DFT results

BiGe2SbTe5 (space group Cm) by PET-MAD-S 1.6 (machine-learned potential) => mean atomic volume 33 Å3/atom
Co5Ge2Si3 (space group C2/m), (100) surface, 17.9 Å film by r2SCAN (remark: doubtful) => workfunction 4.7 eV
half-Heusler NiSiTi(110) surface, 3.9 Å film by PBE => IP 4.1 eV
MoNbS2Se2 (space group P-6m2), V_Mo^0 center, 24-atom cell by r2SCAN+D3(BJ) => mean density of states in a window of roughly ±0.4 eV centred on EF 0.665 states/eV per atom
FeMo2(001) surface (space group Fmmm), 19.3 Å film by PW91 (remark: doubtful: it includes the strain energy of another functional's geometry) => surface energy σ 3.0 J/m²
wurtzite AlSb(11-20) surface (space group P63mc), 8.8 Å film by HSE06@PBE => calculated E_gap 1.8 eV; vs experiment: bulk AlSb (phase not stated): band gap 1.68 eV (4 K, indirect)
zinc-blende AsB(110) surface, 11.8 Å film by PBEsol => conduction band minimum below the vacuum level 5.1 eV
orthorhombic GePt by optB88-vdW => mean density of states in a window of roughly ±0.2 eV centred on EF 0.254 states/eV per atom
HfZr2N3 (space group P21/m), (100) surface, 16.8 Å film by PBE => mean density of states in a window of roughly ±0.2 eV centred on EF 0.419 states/eV per atom
CeSi (space group Pnma) by PBEsol => magnetic moment 0.3 μB per atom; vs experiment: saturation moment per atom 0.875 μB (orthorhombic FeB-type, single crystal)
CrHfN2W2 (space group P4mm) by LDA => C33 552.6 GPa, C44 139.3 GPa, Hill-averaged Poisson ratio 0.284, longitudinal sound velocity vl (polycrystalline) 6.085 km/s, polycrystalline transverse sound velocity 3.343 km/s, Debye temperature ΘD from the average sound velocity 492.2 K
Hf2N5Ti2Zr (space group C2/m), V_N^0 center (next to 3 Hf, 2 Ti and 1 Zr), 30-atom cell, from the pure elements by PBEsol => formation energy E_f 3.3 eV
Al4Ir2MoRu2 (space group P3m1), V_Al^0 center (next to 1 Ir, 3 Mo and 6 Ru), 36-atom cell, from the pure elements by PET-MAD-S 1.6 (machine-learned potential) => formation energy E_f 1.3 eV
Mo2Ta3W(010) surface (space group Amm2), 9.6 Å film by r2SCAN => mean density of states in a window of roughly ±0.2 eV centred on EF 0.948 states/eV per atom
Sb2Se2Te (space group R-3m), Sn_Sb center, under +3% of biaxial strain in the (0001) plane (on the ordered crystal's own axes), 1 in 14 by PBE+D3 (remark: doubtful: it includes the strain energy of another functional's geometry) => substitution energy E_sub -0.4 eV
NW(10-10) surface (space group P63mc), 7.5 Å film by PBE => mean density of states in a window of roughly ±0.4 eV centred on EF 0.568 states/eV per atom
GaIn2Se3, isolated sheet by PBE0@PBE => calculated E_gap 2.7 eV
LaCuSbO (space group P4/nmm) by PW91 (remark: doubtful: it relaxed to a cell whose proportions differ from the given one's by over 8%) => mean atomic volume 21 Å3/atom
CuGa2N4Si(11-20) surface (space group P-6m2), 6.4 Å film by PBE => mean density of states in a window of roughly ±0.2 eV centred on EF 0.315 states/eV per atom
alpha-cristobalite GeO2(001) surface, 7.3 Å film by HSE03 => IP 9.1 eV
Pb4Se4SnTe (space group R3m) by MACE-MPA-0 (machine-learned potential) => arithmetic mean of the Voigt and Reuss shear moduli 20.21 GPa, Hill Young's modulus EH 52.02 GPa, C11 67.50 GPa, C12 24.63 GPa, C13 31.67 GPa, C33 55.78 GPa
zinc-blende InSb(110) surface (space group F-43m), 14.1 Å film by PBE => mean nearest-neighbour (NN) spacing 2.861 Å, slab thickness between the outermost nuclei 12.33 Å, minimum interatomic distance 2.846 Å
LuBa2Cu3O6 (space group P4/mmm), neutral Cu vacancy (4-fold site), 48-atom cell by r2SCAN => mean density of states in a window of roughly ±0.4 eV centred on EF 0.417 states/eV per atom
AsGaPTl(11-20) surface (space group P3m1), 8.2 Å film by PBEsol => surface energy σ 0.3 J/m²